Simulation summary

Hf<sub>2</sub>Ti<sub>2</sub>C<sub>3</sub>N (space group R-3m) by DFT-PBE → N(E) within ~0.4 eV of E<sub>F</sub> 0.160 states/eV per atom
hcp lithium metal (space group P6<sub>3</sub>/mmc), Zn<sub>Li</sub>, 1 in 36 by revPBE (remark: doubtful: it includes the strain energy of another functional's geometry) → substitutional energy -0.42 eV
intermetallic Ag<sub>5</sub>CuSn<sub>2</sub> (space group Pm), Pb<sub>Sn</sub> (site 1 of 2), 25% Pb by revTPSS → N(E) within ~0.4 eV of E<sub>F</sub> 0.264 states/eV per atom
SrGeTeS6 (space group P312) by DFT-PBE (remark: doubtful: the gap is so narrow that the bands may be crossed or inverted) → calculated energy band gap 0.02 eV
CaPbMo<sub>2</sub>O<sub>8</sub> (calcium lead molybdenum oxide) (space group I-4), neutral Cu<sub>i</sub>, 24-atom cell by DFT (r2SCAN) (remark: doubtful) → highest spin moment of any atom 0.355 μ_B
W3GeSi5 (space group Fmm2) by DFT (LDA) (remark: doubtful: it includes the strain energy of another functional's geometry) → formation energy from the elements -0.34 eV per atom
MnSnGe (space group P4/nmm) by SevenNet-0 (machine-learned potential) (remark: not the ground state) → arithmetic mean of the Voigt and Reuss shear moduli 18.29 GPa, E<sub>Hill</sub> 50.39 GPa, elastic stiffness constant C<sub>11</sub> 103.7 GPa, elastic stiffness constant C<sub>12</sub> 54.95 GPa, elastic stiffness constant C<sub>13</sub> 38.67 GPa, elastic stiffness constant C<sub>33</sub> 145.4 GPa
Pt<sub>3</sub>Se<sub>4</sub>Te<sub>2</sub> (space group C2/m) by MACE-MPA-0 (machine-learned potential) (remark: without LO-TO splitting) → highest Γ-point phonon frequency 196 cm-1
NiPt, (100) film, about 9 Å thick ({111} on the underlying cubic axes), with Cu for the outermost Pt by BLYP → work function 4.33 eV
CaCdF<sub>4</sub> (calcium cadmium fluoride) (space group P4/mmm) by DFT-PBE → calculated maximum bandgap in the neighbourhood of the Fermi energy 4.042 eV, calculated HOMO-LUMO energy gap ΔE<sub>HL</sub> 4.042 eV
3C-SiC (space group F-43m), B substituting for C, 1 in 27 by MS2 (remark: doubtful: it includes the strain energy of another functional's geometry) → substitutional energy 2.50 eV
Ga<sub>3</sub>Al<sub>3</sub>As<sub>3</sub>SbP<sub>2</sub> (space group P31m) by MACE-MPA-0+D3(BJ) (machine-learned potential) → formation energy from the elements -0.37 eV per atom
PtPd<sub>2</sub>NiSi<sub>4</sub> (platinum palladium nickel silicide) (space group P4mm), under -2.4% of biaxial strain in the (001) plane by DFT (r2SCAN) → N(E) within ~0.4 eV of E<sub>F</sub> 0.243 states/eV per atom
Mg<sub>3</sub>SiO<sub>5</sub> (space group P4/nmm) by SevenNet-l3i5 (machine-learned potential) → formation energy from the elements -2.73 eV per atom
PdNiGeSi (space group P2<sub>1</sub>/m), (010) surface plane, 6.9 Å film by PET-OMat-S (machine-learned potential) → surface energy σ 1.22 J m⁻²
ThCr2Si2-type BaZn<sub>2</sub>As<sub>2</sub>, (101) surface plane, 7.8 Å film by DFT (r2SCAN) → electron affinity 3.69 eV
PbSn<sub>2</sub>O<sub>3</sub> (lead tin oxide) (space group P2<sub>1</sub>/m), isolated sheet, 1 layer by rev-vdW-DF2 → electron affinity 2.53 eV
sillimanite (Al<sub>2</sub>SiO<sub>5</sub>), neutral V<sub>Si</sub>, 32-atom cell by DFT (r2SCAN) (remark: doubtful) → highest spin moment of any atom 0.852 μ_B
TaNbCN (space group R3m) by DFT-PBEsol → N(E) within ~0.2 eV of E<sub>F</sub> 0.297 states/eV per atom, mean carrier speed at the Fermi energy 7.865 10⁵ m/s
MnP-type platinum silicide, Ge<sub>Si</sub>, 12.5% Ge by DFT-PBEsol → N(E) within ~0.4 eV of E<sub>F</sub> 0.249 states/eV per atom
germanium monosulfide, isolated sheet by DFT-PBEsol → electron affinity 3.47 eV
tantalum hemicarbide, (11-20) surface slab, about 8 Å thick, with Nb for the outermost Ta by DFT-PBEsol → work function 3.70 eV
RhCo2 (space group Immm), (010) surface, 7.2 Å film by DFT (LDA) → net magnetic moment μ 1.42 μB/atom
orthorhombic lithium indium selenide, (010) surface plane, 4.3 Å film by PBE+D3 → electron affinity 3.94 eV
w-boron nitride, (10-10) surface plane, 11.1 Å film by DFT-PBE → surface energy σ 1.95 J m⁻²
intermetallic SrAl<sub>4</sub> (space group I4/mmm) by WC → N(E) within ~0.4 eV of E<sub>F</sub> 0.291 states/eV per atom
strontium nickel tungstate (space group I4/m) by DFT (r2SCAN) → unit cell dimension a 5.556 angstrom, c 7.954 angstrom; vs lab value: a = 5.564, c = 7.902 Å (292 K, powder XRD)
Mg<sub>6</sub>S<sub>5</sub>Se (space group P3m1), neutral S<sub>i</sub>, 36-atom cell, from the pure elements by DFT-PBEsol → E<sub>form</sub> 1.14 eV
thorium oxyselenide (space group P4/nmm), (100) surface plane, 4.0 Å film by hybrid DFT (HSE06) → electron affinity 2.84 eV
potassium ozonide (space group I4/mcm) by DFT-PBE → unit cell dimension a 8.835 angstrom, c 7.157 angstrom; vs lab value: a = 8.648 Å (single crystal, 248 K, single-crystal X-ray diffraction)
Ta2O5 (space group Pbam) by DFT (LDA) → unit cell dimension a 5.639 angstrom, unit-cell edge length b 11.71 angstrom, c 3.533 angstrom
In4As3P (space group P-43m) by PBE+D3(BJ) → cell volume per atom 28.0 Å³ per atom